HSE06 run on VCu₇ (Fm-3m) finished: E_f = 0.06 eV/atom
PBEsol run on Co₃Ge₂S₂ (R-3m) finished: lattice parameter a = 5.107 Å, cell length c = 12.30 Å, density = 6.923 g/cc, mean nearest-neighbour distance = 2.244 Å
LMBJ run on Al4SnGeTe2 (I-4), +2.4% uniaxial strain along [110] finished: harmonic mean of the directional hole effective masses = 0.269 m_0
HSE06 run on Pb2Hf2ZrO8 (C2/m) finished: onset energy of strong light absorption (abs. coeff. 10/μm) = 5.155 eV, reflectance (589 nm) = 12.56 %, refractive index at 589 nm = 2.098, optical extinction coefficient at a wavelength of 589 nm = 0.000, refractive index at 193 nm = 2.799, optical extinction coefficient at a wavelength of 193 nm = 0.888
PBEsol run on Na₂InBiI₆ (R3), -0.5% equibiaxial strain in (0001) finished: theoretical minimum direct band gap = 1.333 eV
PBEsol+SOC run on CrPd₂Ag (P4/mmm) finished: electronic density of states near the Fermi level (within about 0.2 eV) = 0.798 states/eV per atom, largest on-site spin moment = 3.258 μ_B, maximum absolute local orbital moment = 0.019 μ_B
rMS-RPBEl run on ScPtCoCu (Pmmm) finished: total magnetic moment per atom = 0.25 μB per atom
r²SCAN run on ordered Ga₀.₈₇₅Al₀.₁₂₅N (Cm), P = 6 GPa finished: lattice parameter a = 21.19 Å, unit cell dimension b = 3.148 Å, cell length c = 5.452 Å, density = 5.924 g/cc, mean nearest-neighbour distance = 1.915 Å, d_min(Al–first shell) = 1.878 Å
r²SCAN run on LaCoNb₂O₇Br (P4/mmm), -0.75% equibiaxial strain in (001) finished: theoretical band-gap energy = 0.00 eV
PBEsol+DMFT run on AlCrRh₄Ga₂ (P4/mmm), P = 3 GPa finished: largest local d moment surviving at long times in the paramagnet = 3.460 μ_B, largest unscreened (instantaneous) d-shell local moment = 3.689 μ_B
HSE12 run on Ta₂MnFeIr₂Al₂ (P-4m2) finished: theoretical band-gap energy = 0.00 eV
r2SCAN+D3(BJ) run on C₄H₁₀F₄GeS₂ (P2₁/c) finished: unit cell dimension b = 11.16 Å, cell length c = 11.84 Å, density = 2.163 g/cc, mean nearest-neighbour distance = 1.320 Å, lattice parameter β (conventional cell) = 116.3 degrees, d_min(C–first shell) = 1.083 Å; vs lab value: a = 7.115, b = 11.182 Å (single crystal, 120 K, single-crystal X-ray diffraction, on the paper's own axes)
PET-OMat-S (machine-learned potential) run on FeCu₃F₇ (Cmmm) finished: lowest Γ-point phonon frequency excluding acoustic modes (imaginary reported as negative) = -98.90 cm^-1
TPSS run on wurtzite CdSe (P63mc), +4.5% shear strain between [11-20] and [0001] finished: harmonic mean of the directional hole effective masses = 0.232 m_0, strain-induced change in total energy = 2.333 meV/atom, shear stress = 0.556 GPa; vs lab value: unstrained CdSe (P63mc): hole mass = 0.6 m_e
PET-OMat-S (machine-learned potential) run on ScPt₅ (P6/mmm) finished: V/N = 17.9 A^3/atom
PBEsol run on Lu2AsO2 (I4/mmm) (remark: without LO-TO splitting) finished: maximum zone-center phonon frequency (no LO-TO splitting) = 600 cm^-1